First-principles data

- C14 Laves phase TiCr₂: r2SCAN meta-GGA atomic volume 13.2 Å^3/atom [measured: volume = 14.05 Å³/atom (diffraction)]
- Ag₆GaSb (space group Pmm2), uniaxial strain ∥ [100]: -0.75%: r2SCAN meta-GGA D(E) averaged from about 0.2 eV below to about 0.2 eV above EF 0.276 states/eV per atom, strain energy per atom 0.269 meV atom⁻¹, uniaxial stress (+ tensile, − compressive) -0.534 GPa
- SrLaFeO₄ (space group Cmcm): PET-OMat-S (machine-learned potential) atomic volume 14.0 Å^3/atom
- Li₂CoCl₄ (space group Cmmm): r²SCAN+rVV10 magnetic moment per atom 0.43 μB/atom [measured: saturation moment per atom = 0.34 μB (powder, in a saturating field, 2.5 K, SQUID magnetisation at 70 kOe)]
- BaAl₂B₂O₇ (space group R32), (0001)-plane biaxial strain: +1.5%: DFT (PBEsol) (remark: doubtful) mh* (harmonic average over directions) 4.137 m0
- PbZrO₂Se (space group P4/mmm): DFT (PBEsol) unit cell dimension a 4.138 Å, unit cell dimension c 5.425 Å, density ρ 7.319 g/cm³, average distance from each atom to its closest neighbor 2.369 Å, d_min(O–first shell) 2.069 Å, longest O bond length in the first coordination shell 2.069 Å
- LuVMo2 (space group P2/m), on the lattice of ScVMo2: r2SCAN meta-GGA D(E) averaged from about 0.2 eV below to about 0.2 eV above EF 0.877 states/eV per atom, mean magnitude of the group velocity on the Fermi surface 4.272 10⁵ m/s
- rock salt vanadium carbide (space group Fm3̄m), (001)-plane biaxial strain: +2%: r2SCAN meta-GGA calculated energy band gap 0.00 eV [measured: unstrained VC (NaCl type, Fm-3m): band gap = 0 eV (a metal, no gap)]
- Hg₂SSe (space group P3m1): PET-MAD-S 1.6 (machine-learned potential) bulk modulus B 49 GPa
- Ge₂Ga₂O₅ (space group P3̄m1), under 0.5 GPa: HSE06@PBE calculated smallest valence-to-conduction band gap at the same k-point 1.860 eV
- Sm₂TiAlO₆ (space group R3̄): DFT (PBE) D(E) averaged from about 0.2 eV below to about 0.2 eV above EF 1.558 states/eV per atom, spin polarization around the Fermi energy 100 %, maximum local spin moment 5.289 μB
- Si₃C₂Sn (space group P3m1): DFT (PBEsol) D(E) averaged from about 0.2 eV below to about 0.2 eV above EF 0.096 states/eV per atom
- CdHgSe₂ (space group P4̄m2), (001)-plane biaxial strain: +1%: DFT (PBE) strain perpendicular to the (001) plane -1.476 %
- Cu2TeBr2 (space group Pmmm): DFT-LDA formation enthalpy -0.22 eV per atom
- NbV (space group Pm3̄m), same cell size and shape as NbW: DFT-LDA D(E) averaged from about 0.2 eV below to about 0.2 eV above EF 1.922 states/eV per atom, mean magnitude of the group velocity on the Fermi surface 3.819 10⁵ m/s
- wurtzite mercury sulfide, initialized in the wurtzite phase: r2SCAN meta-GGA atomic volume 26.2 Å^3/atom [measured: HgS (F-43m): volume = 25.05 Å³/atom (diffraction)]
- Al₂PSb (space group R3m), under 2 GPa: r²SCAN+SOC calculated smallest valence-to-conduction band gap at the same k-point 0.743 eV
- TiIn (space group Pm3̄m): DFT (PBE) atomic volume 19.4 Å^3/atom
- GeBiSbS₄ (space group R3m): optB86b-vdW calculated energy band gap 0.22 eV
- Hf₂TiS₆ (space group C2/m): rev-vdW-DF2 calculated smallest valence-to-conduction band gap at the same k-point 0.390 eV
- molybdenum disulphide, ultrathin sheet: RPBE mh* (harmonic average over directions) 2.634 m0
- InGaS₂ (space group I222), same cell size and shape as InGaSe₂: r2SCAN meta-GGA average distance from each atom to its closest neighbor 2.586 Å, mean bond length between the S site and its 2 nearest neighbours 2.419 Å
- SrAl₂ZrO₆ (space group P3̄m1): DFT (PBE) CBM effective mass 1.90 m0
- LiIrGa2 (space group Fm-3m): MACE-MPA-0 (machine-learned potential) atomic volume 14.0 Å^3/atom [measured: volume = 13.53 Å³/atom (diffraction)]
- In₂GaAlSe₆ (space group P6̄m2): PBEsol+D3(BJ)-ATM bulk modulus B 70 GPa
- GeC₂O₆ (space group C2): HSE06@PBE calculated energy band gap 6.19 eV
- Cs₂PdI₆ (space group I4/mmm): r2SCAN meta-GGA calculated smallest valence-to-conduction band gap at the same k-point 0.947 eV
- PbTi₂SnO₆ (space group P4mm), (110)-plane biaxial strain: +1.5%: DFT (PBEsol) mh* (harmonic average over directions) 0.478 m0, strain energy per atom 1.936 meV atom⁻¹, average in-plane stress (tensile positive) 1.827 GPa
- vanadium nitride (space group Fm3̄m), under 9 GPa: AM05 atomic volume 8.3 Å^3/atom [measured: VN (Fm-3m) at ambient pressure: volume = 8.82 Å³/atom (293 K, diffraction)]
- tantalum phosphide (space group P6̄m2), same cell size and shape as MoP: DFT (PBE) average distance from each atom to its closest neighbor 2.461 Å, mean bond length between the Ta site and its 6 nearest neighbours 2.461 Å
- V₂WCN₂ (space group Pm): SCAN D(E) averaged from about 0.2 eV below to about 0.2 eV above EF 0.271 states/eV per atom
- CaCdCl4, sheet: HSE06@PBE VBM depth below vacuum 9.02 eV